- orthorhombic NaCd2InSe2S2 (Fmm2, #42): DFT-r2SCAN static permittivity 8.5
- trigonal CdSnSeO6 (P312, #149): DFT-PBEsol (remark: doubtful) static permittivity 12.5
- tetragonal CaAl2Te4 (P4/nbm, #125): DFT-PBEsol (remark: doubtful) static permittivity 13.9
- LuF3 (P-3m1): DFT-r2SCAN static permittivity 10.2; vs measured: LuF3 (Pnma): static permittivity = 9.093 (along a, 295 K, polarized infrared reflectance)
- cubic Cs2LiAlCl6 (Fm-3m, #225), at 1.5 GPa: r²SCAN+D4 static permittivity 10.7
- monoclinic Ca3AlGa2Si2NbO14 (C2, #5): DFT-PBEsol static permittivity 26.4
- triclinic SrB2SiS6 (P1, #1), at the lattice parameters of BaB2SiS6: DFT-PBEsol static permittivity 13.0
- ZrMo2O8 (C2/c): DFT-r2SCAN static permittivity 13.6
- monoclinic Cs2NaRhI4Br2 (C2/m, #12): r²SCAN+D3(BJ) static permittivity 7.1
- orthorhombic MgZnPtO4 (Imma, #74): DFT-r2SCAN static permittivity 9.4
- triclinic KCaI2Br (P1, #1), (001) plane strained biaxially by +2%: DFT-r2SCAN static permittivity 6.0
- orthorhombic CdZnS2 (Pmn2_1, #31): DFT-PBEsol static permittivity 9.6
- orthorhombic Ga2AlP2As (Imm2, #44), (010) plane strained biaxially by +3%: DFT-PBEsol (remark: doubtful) static permittivity 13.4
- monoclinic CsRbH4N2 (Pm, #6): DFT-r2SCAN static permittivity 20.4
- Ga4SiO4 (I-4): DFT-PBEsol static permittivity 10.5
- cubic Zr3TiO8 (P-43m, #215): r²SCAN+D3(BJ)-ATM static permittivity 29.1